Calculated properties

Measurements on CuP2 (P21/c) find a volume of 16.14 Å³/atom (diffraction). Within PBEsol, monoclinic copper diphosphide in P2_1/c is found to have a V/N of 15.6 A^3/atom.